## Mn2HgCd (Fm-3m), +2.4% uniaxial strain along [111]
PBE results
net moment: 0.00 μB per atom

## NaBiS2 (Fdd2)
PBE+D3(BJ) results
remark: doubtful
energy of formation: -0.88 eV per atom

## InSe (P63/mmc)
vdW-DF-cx results
density of states within about 0.2 eV of the Fermi level: 0.332 states/eV per atom
mean Fermi velocity: 7.598 10⁵ m/s
shear modulus (Hill average): 24.74 GPa
Young's modulus (Hill average): 64.00 GPa
energy relative to the R3m structure: 32.39 meV/atom
Poisson's ratio (Hill average): 0.293

## Sc2Ge2S5 (P-3m1)
LDA results
elastic constant C13: 25.91 GPa
elastic constant C33: 75.82 GPa
elastic constant C44: 19.35 GPa

## MnTaO2S2 (Pm), at a pressure of 8 GPa
r2SCAN results
net moment: 0.67 μB per atom

## FeTiO3 (R3c)
SCAN results
net moment: 0.00 μB per atom

## Ga2Al2PAs3 (Cm), -2% uniaxial strain along [100]
PBE+D4 results
hole mass (harmonic mean over directions): 0.200 m_e

## TiWC2 (R-3m)
MACE-MPA-0 (machine-learned potential) results
volume: 10.2 Å³ per atom

## TlYS2 (R-3m), at the lattice parameters of TlBiS2
r2SCANh results
calculated smallest direct gap: 3.238 eV

## Mg2HfGeO6 (R3)
GW (G0W0 from PBEsol) results
calculated smallest direct gap: 5.768 eV

## PtSe2, sheet, +0.5% uniaxial strain in its plane, at right angles to a shortest lattice vector
GFN1-xTB (tight binding) results
calculated band gap: 0.99 eV

## SnSi2 (P-3m1), on the lattice of GeSi2
PBEsol results
elastic constant C33: 202.2 GPa
elastic constant C44: 34.47 GPa

## β1-ZnPd
PBE results
resistivity times mean free path, ρλ (in the basal plane): 15.34 10⁻¹⁶ Ω m²
resistivity times mean free path, ρλ (along c): 7.575 10⁻¹⁶ Ω m²

## NbMoCo6 (P-6m2)
r2SCAN results
energy of formation: 0.05 eV per atom

## h-BN (P63/mmc), biaxially strained by +3% in the (0001) plane
GFN1-xTB (tight binding) results
remark: doubtful
hole mass (harmonic mean over directions): 1.320 m_e

## D023 ZrAl3 (I4/mmm)
MACE-MPA-0 (machine-learned potential) results
energy of formation: -0.48 eV per atom
experiment: formation enthalpy = -206.4 kJ/mol, or -0.5348 eV/atom (D023 tetragonal (tI16), 298 K, solution calorimetry in liquid Al)

## rock-salt RbBr, at a pressure of 0.5 GPa
LAK results
calculated smallest direct gap: 4.903 eV
experiment: RbBr (Fm-3m) at ambient pressure: band gap = 7.7 eV (single crystal)

## Ti2CSi (Pmmn), at a pressure of 3 GPa
MACE-MPA-0 (machine-learned potential) results
volume: 12.8 Å³ per atom

## LaLu5Al2O12 (Cm)
r2SCAN results
remark: doubtful
hole mass (harmonic mean over directions): 2.100 m_e

## HfLu (P-6m2)
revPBE results
density of states within about 0.2 eV of the Fermi level: 1.248 states/eV per atom
mean Fermi velocity: 2.821 10⁵ m/s

## θ-Ni2Si (P63/mmc)
PBE results
density: 7.303 g/cm³
mean distance to the nearest neighbour: 2.338 Å
lattice constant a: 3.913 Å
lattice constant c: 4.989 Å
mean distance from the Ni site to its 8 nearest neighbours: 2.499 Å
experiment: density = 7.88 g/cm³ (θ, hexagonal, X-ray), a = 3.805, c = 4.89 Å (θ (Ni2In type))

## CoNiSe2 (P-3m1), biaxially strained by +2% in the (0001) plane
PBE results
density of states within about 0.2 eV of the Fermi level: 0.829 states/eV per atom
mean Fermi velocity: 3.351 10⁵ m/s
energy relative to the unstrained cell: 6.895 meV/atom
mean in-plane stress, positive in tension: 3.723 GPa

## InGa2AlS6 (R3)
LDA results
hole mass (harmonic mean over directions): 0.602 m_e

## Ruddlesden-Popper Ba2ZrO4 (I4/mmm)
HSE06@PBE results
calculated band gap: 4.97 eV

## MgTiCo6C2 (P4/mmm)
PBEsol results
lowest optical phonon at the zone centre (negative if imaginary): 109.8 cm⁻¹

## RuW7 (Im-3m), under uniaxial strain of +0.8% in the [111] direction
PBEsol results
density of states within about 0.2 eV of the Fermi level: 0.694 states/eV per atom
energy relative to the unstrained cell: 1.127 meV/atom
uniaxial stress, positive in tension: 3.034 GPa

## Ta3W2Ru5 (P2/m), at 16 GPa
r2SCAN results
density of states within about 0.2 eV of the Fermi level: 0.547 states/eV per atom

## Ba2YInSe5 (Cmc21), biaxially strained by +0.5% in the (001) plane
LDA results
hole mass (harmonic mean over directions): 0.476 m_e

## Ti2CN (R-3m)
PBE results
density: 5.108 g/cm³
mean distance to the nearest neighbour: 2.144 Å
lattice constant a: 3.033 Å
lattice constant c: 14.91 Å
mean distance from the Ti site to its 6 nearest neighbours: 2.147 Å

## BaTeF6 (Fdd2)
optB88-vdW results
calculated smallest direct gap: 5.288 eV

## bromellite (BeO), under uniaxial strain of +1.5% in the [0001] direction
PBE results
calculated smallest direct gap: 7.540 eV
experiment: unstrained BeO (P63mc): band gap = 10.5 eV

## Ni2In3 (P-3m1)
MACE-MPA-0 (machine-learned potential) results
volume: 18.3 Å³ per atom
experiment: volume = 17.65 Å³/atom (diffraction)